RS-DDH gives Mg2SnO4 in C2/m (+1.5% uniaxial strain along [100], other dimensions held) a computed minimum direct band gap of 5.374 eV. DD-r2SCANH gives monoclinic Cs6Hg4KP4Rb in Cm a computed minimum direct band gap of 1.794 eV. r2SCAN0 predicts that BaPbSnO4 in Cmc21 has a computed minimum direct band gap of 5.407 eV. Measurements on BiNbO4 (P-1) find an optical gap of 3.36 eV (at an unstated temperature, by diffuse reflectance, on a polycrystal). DFT-PBEsol gives orthorhombic bismuth orthoniobate in Cmc2_1 (+2% axial strain along [010] at fixed cross-section) a computed minimum direct band gap of 2.759 eV. GW (G0W0 from HSE06) predicts that Sn2SSe3 in Cm (on the lattice of Ge2SSe3) has a computed minimum direct band gap of 3.093 eV. TASK gives orthorhombic GaRbTe2 in Ama2 a computed minimum direct band gap of 2.360 eV. revM06 predicts that C18H4F4N4S4 in P-1 (at 3 GPa) has a computed minimum direct band gap of 3.589 eV. HSE06+D3 predicts that trigonal Al4Ga4SSe7 in P3m1 (at p = 4.5 GPa) has a computed minimum direct band gap of 2.193 eV. DFT-HSE06 gives monoclinic Ga2Hf3Ni4Sb2Zr in C2 (-2.4% [001] uniaxial strain) a computed minimum direct band gap of 0.552 eV, an energy relative to the unstrained structure of 7.845 meV atom⁻¹ and a uniaxial stress σ (positive in tension) of -5.934 GPa. DFT-HSE06 gives tetragonal Co2GeNb2Si in P-4m2 (-1.2% [001] uniaxial strain) a computed minimum direct band gap of 1.922 eV, a mh* (harmonic average over directions) of 0.581 m0, an energy relative to the unstrained structure of 2.107 meV atom⁻¹ and a uniaxial stress σ (positive in tension) of -3.800 GPa. DFT-HSE06 predicts that monoclinic As3Sr2Zn2 in C2/m has a computed minimum direct band gap of 0.775 eV. HSEsol predicts that tetragonal AgBa2O4Y in P4/mmm has a computed minimum direct band gap of 3.246 eV. DFT-HSE06 gives MgPb4SSe4 in I4/m (at 3 GPa) a computed minimum direct band gap of 1.370 eV and a mh* (harmonic average over directions) of 0.189 m0. B3LYP predicts that monoclinic Al5GaIn2S4Te4 in Cm (biaxially strained by +2.4% in the (100) plane) has a computed minimum direct band gap of 1.267 eV. HSE06@PBE predicts that tetragonal CdH10K6Zn in I-42m (biaxially strained by -2% in the (001) plane) has a computed minimum direct band gap of 4.726 eV. GW (G0W0 from PBE) gives orthorhombic BaHf4O9 in Pmmn a computed minimum direct band gap of 5.901 eV. DFT-r2SCAN predicts that CaSn2Te3 in Immm has a computed minimum direct band gap of 0.826 eV. rev-vdW-DF2 gives Lu2S3 in R-3m a computed minimum direct band gap of 2.435 eV. Measurements on unstrained Bi2Se3 (tetradymite, R-3m) find a band gap of 0.27 eV (298 K). DFT-PBEsol predicts that orthorhombic dibismuth triselenide in Pnma (strained +1.5% in shear between [010] and [001]) has a computed minimum direct band gap of 0.908 eV. GW (G0W0 from r2SCAN) predicts that rhombohedral Al2As5B2Ga in R3m has a computed minimum direct band gap of 1.053 eV and a median optical excitation energy of 5.482 eV. evGW0@r2SCAN gives Se2Cl in C2/m a computed minimum direct band gap of 1.937 eV. Measurements on unstrained ZnSnSb2 (chalcopyrite, I-42d) find a band gap of 0.4 eV. DFT-r2SCAN gives chalcopyrite zinc tin antimonide (-3% biaxial (110) strain at constant perpendicular cell length) a computed minimum direct band gap of 0.369 eV. evGW0@r2SCAN gives CuAl3In2Se8 in P-4 a computed minimum direct band gap of 1.587 eV and a median optical excitation energy of 6.176 eV. GW (G0W0 from PBEsol) gives tetragonal Na2NbO4Tl in I-42m a computed minimum direct band gap of 4.949 eV. DFT-HSE06 gives Pb2AlBiO6 in Fm-3m a computed minimum direct band gap of 1.821 eV. DFT-r2SCAN predicts that monoclinic BaF6Te in C2/m has a computed minimum direct band gap of 4.829 eV. optB86b-vdW predicts that Pb2ZnSnS4 in R-3m (remark: doubtful: the gap is so narrow that the bands may be crossed or inverted) has a computed minimum direct band gap of 0.222 eV. Measurements on RbF (Fm-3m) find a band gap of 10.3 eV (NaCl structure). HSE06@PBE gives rock-salt rubidium fluoride in Fm-3m a computed minimum direct band gap of 7.964 eV. r2SCAN+rVV10 predicts that trigonal Bi4S7Sn in P-3m1 has a computed minimum direct band gap of 0.845 eV. DFT (LDA) gives Rb3SbF6 in R3 (+2% biaxial strain in the (0001) plane) a computed minimum direct band gap of 4.318 eV. DFT-PBEsol predicts that monoclinic Br4Cl2CsLiTe in C2 has a computed minimum direct band gap of 2.726 eV. HSE06+D3(BJ) gives triclinic C30H32N2O2 in P-1 (remark: doubtful: the cell isn't fully relaxed) a computed minimum direct band gap of 1.541 eV.